Zr4CSb4 in I4/mmm; DFT-PBEsol; density of states within about 0.2 eV of the Fermi energy: 0.849 states/eV per atom
Ba2CoMoO6 in Fm-3m; DFT-PBE; magnetic moment per atom: 0.3 Bohr magnetons per atom
scheelite-type KRuO4; DFT-r2SCAN; highest spin moment of any atom: 0.540 μB [experimental value: ordered moment = 0.57 μB (for Ru, 3.5 K, neutron powder diffraction)]
KRb3Ni2O4 in No. 38; SevenNet-l3i5 (machine-learned potential); atomic volume: 23 Å³ per atom
PdNiSi2 in Pmn21; DFT-PBEsol; atomic volume: 13 Å³ per atom
sidorenkite (Na3MnCPO7), +2% strain along [001], no Poisson relaxation; MACE-MPA-0 (machine-learned potential); strain-induced change in total energy: 1.731 meV/atom; uniaxial stress (tension positive): 2.143 GPa
Co2PtNiSi4 in No. 6, (010) in-plane biaxial strain of -1%; DFT-PBE; density of states within about 0.2 eV of the Fermi energy: 0.248 states/eV per atom
cassiterite (SnO2), (001) in-plane biaxial strain of +2%; DFT-PBEsol; (001) out-of-plane strain: -1.303 %
K4Cl3Br in Pmmm, +1.2% biaxial strain in the (010) plane; LAK; hole effective mass mh* harmonically averaged over directions: 1.039 m0
Ba3TaRu2O9 in P4/mmm; SevenNet-l3i5 (machine-learned potential) (remark: not the ground state); ΔHf: -2.2 eV per atom
SiGe5 in No. 119, at a pressure of 4.5 GPa; GFN1-xTB (tight binding); lowest optical-branch frequency at the BZ center (negative for an imaginary mode): 50.95 1/cm
WTiSi2 in No. 26, (001) in-plane biaxial strain of +1%; DFT-PBEsol; longest Ti bond length in the first coordination shell: 2.604 Å; (001) out-of-plane strain: -0.964 %